Computed values

formula; space group; functional; remark; maximum zone-center phonon frequency (no LO-TO splitting) [cm^-1]; measured
NdBi2O4I; P4/mmm, no. 123; DFT (r2SCAN); without LO-TO splitting; 514; -
PtP2S6; C2, no. 5; r²SCAN+rVV10; without LO-TO splitting; 590; -
Cs2LiScCl6; R-3m, no. 166; r²SCAN+rVV10; without LO-TO splitting; 364; -
CaIrO3-type alumina; Cmcm, no. 63; DFT (r2SCAN); without LO-TO splitting; 783; Al2O3 (corundum, R-3c): highest zone-centre phonon 751 cm⁻¹ (ceramic, Raman backscattering)
Gd3YO6; Cmc2_1, no. 36; DFT (r2SCAN); "has imaginary modes; without LO-TO splitting"; 605; -
SrNi2F8; C2, no. 5; r²SCAN+U; without LO-TO splitting; 651; -
titanium diantimonide (TiSb2); I4/mcm, no. 140; DFT (r2SCAN); without LO-TO splitting; 276; -
ferroelectric RDP (rubidium dihydrogen phosphate); -; DFT (r2SCAN); without LO-TO splitting; 2630; -